Calculated properties

With optB86b-vdW, we obtain for C2TaV [#123] a density of states within about 0.2 eV of the Fermi level of 0.511 states/eV per atom and a mean Fermi velocity of 5.123 10⁵ m/s. Calculations on NbO5Ta [#25] (+1% uniaxial strain along [001], other dimensions held) with PBE yield a theoretical smallest direct gap of 2.197 eV. Calculations on Ag2S6TeV3 [#189] (+1.2% uniaxial strain along [1-100]) with PET-OMat-S (machine-learned potential) yield a volume of 18.1 Å³ per atom. As measured, unstrained Ag2S6TeV3 (P-62m) has a volume of 17.74 Å³/atom (293 K, diffraction). Calculations on CuGaO4Si [#9] (-0.5% biaxial strain in the (001) plane) with r²SCAN yield a lattice constant a of 5.989 Å, a lattice constant b of 10.35 Å, a lattice constant c of 5.685 Å, a density of 4.781 g/cm³, a mean distance to the nearest neighbour of 1.694 Å and a shortest distance from Si to its first shell of neighbours of 1.593 Å. With PBE, we obtain for CaPb2 [#194] (on the lattice of CaIn2) a theoretical band gap of 0.00 eV. With PET-MAD-S 1.6 (machine-learned potential), we obtain for MoO6W [#123] (P4/mmm order with 33% unlike pairs) a volume of 13.6 Å³ per atom. With PBE, we obtain for TaTiSi4 [Amm2] a density of states within about 0.2 eV of the Fermi level of 0.458 states/eV per atom. With r²SCAN, we obtain for cubic perovskite CsCaBr3 [Pm-3m] a volume of 37.3 Å³ per atom. Calculations on GeSi2C2Sn [Cm] (+1.5% biaxial strain in the (100) plane) with PET-OMat-S (machine-learned potential) yield an energy relative to the unstrained cell of 5.541 meV/atom and a mean in-plane stress, positive in tension of 3.755 GPa. Calculations on GeO4Si [#115] (at 5 GPa) with PBEsol yield a theoretical smallest direct gap of 3.308 eV. With PBEsol, we obtain for Al2FeLa3O9 [#123] (+2% uniaxial strain along [001]) a mean transverse strain of -0.494 %. Calculations on Nb3S8W [#44] with PBE+D3(BJ) (remark: doubtful) yield a density of states within about 0.4 eV of the Fermi level of 0.552 states/eV per atom. Calculations on BiCl2Cu3P2 [#42] with PBE (remark: doubtful) yield a hole mass (harmonic mean over directions) of 0.864 m_e. With SevenNet-l3i5 (machine-learned potential), we obtain for CoNiRu2 [#10] a lowest optical phonon at the zone centre (negative if imaginary) of 61.10 cm⁻¹. Calculations on LuCrGe2 [Cmcm] with PET-OMat-S (machine-learned potential) (remark: without LO-TO splitting) yield a top optical phonon of 334 cm⁻¹. With PBE, we obtain for CoPtSn4 [#123] a theoretical band gap of 0.00 eV. With PBE, we obtain for AlSb [#59] (+1.6% biaxial strain in the (100) plane) a longest distance from Al to its first shell of neighbours of 2.905 Å and a strain normal to the (100) plane of -1.768 %. Calculations on Al5As2InN4 [#8] (+2.4% uniaxial strain along [001]) with PET-MAD-S 1.6 (machine-learned potential) yield an energy relative to the unstrained cell of 3.640 meV/atom and a uniaxial stress, positive in tension of 3.284 GPa. With HSE06, we obtain for AlAs3In2 [#119] a theoretical smallest direct gap of 0.850 eV. With MACE-MPA-0 (machine-learned potential), we obtain for HgTe [#194] an energy of formation of 0.02 eV per atom. As measured, HgTe (F-43m) has a formation enthalpy of -33.89 kJ/mol, or -0.1756 eV/atom. Calculations on SbTe [#225] (started as R-3m) with PBE+D3(BJ) yield a bulk modulus of 58 GPa. With RPBE+SOC, we obtain for rock-salt CHf a theoretical band gap of 0.00 eV. Calculations on BiNbO6Pb2 [#38] (-1% biaxial strain in the (010) plane) with PBE yield a volume of 18.1 Å³ per atom. With r²SCAN, we obtain for O2Ti [#227] a density of 1.816 g/cm³, a mean distance to the nearest neighbour of 1.810 Å, a lattice constant a of 8.360 Å and a mean distance from the Ti site to its 4 nearest neighbours of 1.810 Å. In the lab, O2Ti (rutile, P42/mnm) shows a density of 4260 kg/m³ (298 K).